Calculated properties

With PET-MAD-S 1.6 (machine-learned potential), we obtain for PbNbF6 (lead niobium fluoride) (Fm-3m) a volume per atom of 21.9 Å³/atom.
With WC, we obtain for SnSi4C5 (Cm) a theoretical bandgap energy of 0.97 eV.
With HSE06, we obtain for Ir2LaGeSi (I4mm) a min. optical phonon freq. at Γ (imag. as negative) of 115.9 cm^-1.
Calculations on ZrCr2B4 (zirconium chromium boride) (Immm) with MACE-MPA-0 (machine-learned potential) yield a volume per atom of 9.3 Å³/atom.
With r2SCAN, we obtain for Hf3Ta4N7 (C2/m) an average nearest-neighbor distance at the 6-coordinate Ta site of 2.266 Å.
With PET-OMat-S (machine-learned potential), we obtain for MnCo3Pt2Ni2 (P-4m2) an E_form of -0.12 eV atom⁻¹.
Experimentally, unstrained Ag3CuS2 (I41/amd) has a volume of 18.41 Å³/atom (diffraction). Calculations on Ag3CuS2 (silver copper sulfide) (I41/a) ((001) in-plane biaxial strain of +1.6%) with r2SCAN yield a volume per atom of 19.5 Å³/atom.
Calculations on MgMn2Pt9 (P4/mmm) with SevenNet-l3i5 (machine-learned potential) yield a bulk modulus of 209 GPa.
Calculations on C3H3BrN2O3 (P21/m) (P = 4 GPa) with GAM yield a theoretical bandgap energy of 2.81 eV.
Calculations on Sc3BiN2 (scandium bismuth nitride) (P63/mmc) (in the Sc3InN2 lattice) with r2SCAN yield a nearest-neighbor distance averaged over all atoms of 2.364 Å and an average nearest-neighbor distance at the 12-coordinate Bi site of 3.202 Å.
Calculations on the Ba-Pd-Ga compound BaPd2Ga (R-3m) ((0001) in-plane biaxial strain of -1.5%, no out-of-plane cell relaxation) with LDA yield an electronic density of states near the Fermi level (within about 0.2 eV) of 0.459 states/eV per atom and an average vF of 5.185 10⁵ m/s.
With HSE06+BSE, we obtain for TeS2 (tellurium disulfide) (P41212) a median optical transition energy of 3.175 eV.